Computed values

WC predicts that Tl$_3$AsS$_3$ [R3m] (+2.25% shear strain between [0001] and [11-20]) has a theoretical lowest direct band-gap energy E$_{dir}$ of 0.632 eV.
DFT (PBE) predicts that 4H-silicon carbide [P6$_3$mc] (started as P63mc (form 1)) has a theoretical lowest direct band-gap energy E$_{dir}$ of 3.416 eV. Experimentally, SiC (3C, F-43m) has a smallest direct gap of 6.0 eV (298 K).
HSE06@PBE gives GaAlBN3 [P3m1] (at 4.5 GPa) a theoretical lowest direct band-gap energy E$_{dir}$ of 4.739 eV.
rev-vdW-DF2 gives Ba2YNbO6 [Fm-3m] (-1% biaxial strain in the (111) plane) a theoretical lowest direct band-gap energy E$_{dir}$ of 2.891 eV. When unstrained Ba2YNbO6 (Fm-3m) is measured, the band gap is 3.8 eV (powder, diffuse reflectance).
DFT (r2SCAN) predicts that Pb$_2$SSe [R$\bar{3}$m] (+1% biaxial strain in the (0001) plane) has a theoretical lowest direct band-gap energy E$_{dir}$ of 0.700 eV. In experiments on unstrained PbS0.5Se0.5 (alloy, Fm-3m), the band gap is 0.33 eV (300 K).
HSE06@PBE gives In$_2$PCl [Pmn2$_1$] a theoretical lowest direct band-gap energy E$_{dir}$ of 0.871 eV.
vdW-DF-cx predicts that spinel lithium zinc niobate (+1.6% uniaxial strain along [001]) has a theoretical lowest direct band-gap energy E$_{dir}$ of 2.980 eV.
DFT (r2SCAN) gives LiCaGaP$_2$ [I$\bar{4}$m2] a theoretical lowest direct band-gap energy E$_{dir}$ of 1.087 eV.